Hf6ZrInN8 (Fm-3m)
functional: PET-OMAD-S (machine-learned potential)
volume per atom: 11.6 A^3/atom

Hf3SSe5 (R3, #146)
functional: rev-vdW-DF2
volume per atom: 24.4 A^3/atom

SnGe4C (P3m1, #156)
functional: PET-OMat-S (machine-learned potential)
volume per atom: 21.8 A^3/atom

Pb2HfZrO6 (P4mm, #99)
functional: DFT (PBEsol)
volume per atom: 14.2 A^3/atom

KCl
functional: SevenNet-l3i5 (machine-learned potential)
volume per atom: 32.6 A^3/atom
experiment: volume 31.15 Å³/atom (diffraction)

tetragonal perovskite BaTiO3
functional: DFT (PBE)
volume per atom: 13.4 A^3/atom
experiment: volume 12.81 Å³/atom (298 K, diffraction)

Ba2Si3Ge (Imm2, #44)
functional: PET-OMAD-S (machine-learned potential)
volume per atom: 25.3 A^3/atom

LaSi (Cmcm, #63)
functional: SevenNet-l3i5 (machine-learned potential)
volume per atom: 25.7 A^3/atom
experiment: LaSi (Pnma): volume 25.16 Å³/atom (diffraction)

zinc-blende AlAs (F-43m)
functional: r2SCAN meta-GGA
volume per atom: 22.9 A^3/atom
experiment: volume 22.67 Å³/atom (diffraction)

Pd2CoCuIn8 (P422, #89)
functional: DFT (PBE)
volume per atom: 20.3 A^3/atom

Zr4C3N (Pm-3m, #221)
functional: DFT (PBEsol)
volume per atom: 12.5 A^3/atom

MgAg2 (Fd-3m, #227)
functional: WC
volume per atom: 19.0 A^3/atom